Formula & Symmetry & Case & Functional & Mean atomic volume [Å3/atom] & expt. \\
\hline
cubic Cu$_3$PS$_4$ (copper thiophosphate) & P$\bar{4}$3m & - & r²SCAN & 17 & Cu3PS4 (Pmn21): volume = 17.52 Å³/atom (diffraction) \\
trigonal Pd$_5$Cu$_{12}$As$_6$ (palladium copper arsenide) & P31m & - & r²SCAN & 14 & - \\
trigonal Mg$_9$Sb$_2$AsN$_3$ & P$\bar{3}$m1 & - & r²SCAN+rVV10 & 16 & - \\
Sc28InAs18Te14 & P-3m1 & no spin & r²SCAN+rVV10 & 24 & - \\
rhombohedral Ni$_5$Pt$_3$O$_{12}$ (nickel platinum oxide) & R3c & - & r²SCAN+U & 10 & - \\
U4Zr5C9 & C2/m & - & r²SCAN & 14 & - \\
tetragonal ThV$_2$Si$_2$N & P4/mmm & - & r²SCAN & 15 & - \\
Bi9Sc6Ga8IrO36 & P2 & - & r²SCAN & 15 & - \\
Hf3Ti12WO32 & P1 & - & HSE06 & 11 & - \\
hexagonal AlTe (aluminum monotelluride) & P6$_3$/mmc & - & r²SCAN & 33 & - \\
tetragonal Sr$_2$BeSbAs & I4$_1$22 & - & r²SCAN+rVV10 & 27 & - \\
cubic LiPt$_3$ intermetallic & Pm$\bar{3}$m & - & r²SCAN & 14 & - \\